Simulation summary

GGA-PBE gives MoZnBa2O6 (Fm-3m) (at 8 GPa) a calculated minimum direct band gap of 2.424 eV.

HSE gives a 2D slab of ordered WSe1.5Te0.5 a calculated minimum direct band gap of 1.904 eV.

Experiment gives unstrained SiC (cubic, F-43m) a smallest direct gap of 6.0 eV (300 K). PBE0@PBE predicts that 2H-SiC (P63mc) (+1.2% biaxial strain in the (10-10) plane) has a calculated minimum direct band gap of 5.679 eV.

r²SCAN gives Pb5S4Se (I4/mmm) (at 4.5 GPa) a calculated minimum direct band gap of 0.358 eV.

LDA predicts that Ga2InScO6 (P-3m1) has a calculated minimum direct band gap of 2.285 eV.

Experiment gives unstrained AlAgS2 (I-42d) a band gap of 3.13 eV (single crystal, room-temperature gap). GW (G₀W₀@PBE) gives AlAgS2 (P3m1) (uniaxial [1-100] strain of -1%) a calculated minimum direct band gap of 2.890 eV.

GW (G₀W₀@LDA) gives InAl2Sb3 (P3m1) a calculated minimum direct band gap of 1.181 eV.

LAK gives YScO3 (P63/mmc) (+3% biaxial strain in the (0001) plane) a calculated minimum direct band gap of 3.681 eV.

B3LYP gives Al3In2Sc3N8 (Cm) a calculated minimum direct band gap of 3.523 eV.

HSE06@PBE gives ordered GeS0.25Se0.75 (Pmc2_1) (uniaxial [100] strain of -3%) a calculated minimum direct band gap of 1.360 eV.

PBE0@PBE gives ordered W0.5Mo0.5Te2 (P-6m2) a calculated minimum direct band gap of 2.011 eV.

HSE06@PBE gives Na2TaNbO6 (R3) a calculated minimum direct band gap of 4.669 eV.

GGA-PBEsol predicts that Ge3Hf3N8 (P-6) has a calculated minimum direct band gap of 1.277 eV.

When SnPbO3 (Fd-3m) is measured, the band gap is 2.8 eV (powder, UV-vis diffuse reflectance). GGA-PBE predicts that cubic perovskite SnPbO3 has a calculated minimum direct band gap of 1.338 eV.

HSE gives SnZnSeTe (P-6m2) a calculated minimum direct band gap of 0.965 eV.

GGA-PBEsol predicts that LiBS2 (I-42d) has a calculated minimum direct band gap of 2.378 eV.

PBE0@PBE gives Al3Ga2In3P8 (Cm) ((001) in-plane biaxial strain of +0.75%) a calculated minimum direct band gap of 2.845 eV.

Experiment gives CdSnO3 (Pnma) a band gap of 3.0 eV (powder). PBE0 predicts that CdSnO3 (Pnma) has a calculated minimum direct band gap of 3.293 eV.

In experiments on unstrained SiO2 (P42/mnm), the optical gap is 8.75 eV (single crystal, 290 K, optical absorption threshold). GGA-PBEsol predicts that alpha-quartz SiO2 (P3121) (+2.25% biaxial strain in the (0001) plane, other dimensions held) has a calculated minimum direct band gap of 5.910 eV.

r²SCAN predicts that TaBiPb2O6 (Amm2) has a calculated minimum direct band gap of 2.116 eV.

GW (G₀W₀@PBEsol) predicts that Ge2As2Te5 (P-3m1) has a calculated minimum direct band gap of 0.433 eV.

PBE0@PBE predicts that CsSrBr3 (P1) has a calculated minimum direct band gap of 6.263 eV.

r²SCAN gives Ge2SbInTe5 (P3m1) (remark: doubtful: the gap is so narrow that the bands may be crossed or inverted) a calculated minimum direct band gap of 0.660 eV.

HSE predicts that Ga2YB3N6 (P3m1) has a calculated minimum direct band gap of 2.204 eV.